Simulation summary

CaGa4O7 (C2/c) by r2SCAN+rVV10 → atomic volume 13 Å^3/atom; vs measured: volume = 13.36 Å³/atom (diffraction)
CuV6O15 (P1) by r²SCAN → E_form -2.4 eV/atom
B3 magnesium selenide by TDDFT on the F centre (PBE0, in an embedded cluster) → mean F-center absorption energy (TDDFT) 2.61 eV, lowest F-center absorption energy (TDDFT) 2.61 eV, F-center band splitting (TDDFT) 0.00 eV
tribarium silicate (#140), (112) slab by r²SCAN → E_surf 0.8 J/m^2
HgCa₂N (#194) by r²SCAN → ρ 5.53 g/cm3, formation energy with respect to competing phases 24 meV atom⁻¹, cohesive energy 3.15 eV/atom, density of states at the Fermi energy 0.38 per eV per atom
MgCa₃ (#123) by r²SCAN → E_form 0.0 eV/atom
double perovskite barium magnesium tungstate (#225) by r2SCAN+rVV10 → atomic volume 13 Å^3/atom; vs measured: volume = 13.35 Å³/atom (diffraction)
kravtsovite (Ag₂PdS) by r²SCAN → net magnetic moment μ 0.0 μB per atom
BeRu₂Nb (#225) by r²SCAN → calculated E_gap 0.0 eV
FeNi₁₅Sr₁₆O₄₈ (#8) by r2SCANh → E_form -2.0 eV/atom
Sc₄Te₃Se (#65) by r2SCAN+rVV10 → atomic volume 24 Å^3/atom
NbNi4As2 (P42/mnm), (110) surface, slab: large by RPBE → DFT-RPBE adsorption energy E_ads of S -2.46 eV
Pt₅CaSi₁₂ (#12) by r²SCAN → E_form -0.5 eV/atom
CaB₄O₆F₂ (#2) by r²SCAN → E_form -2.9 eV/atom
BiTmTe₃ (#160), (112̄0) slab by r2SCAN+U+rVV10 → E_surf 0.7 J/m^2
Ga₄BaO₇ (#15) by HSE06 → atomic volume 15 Å^3/atom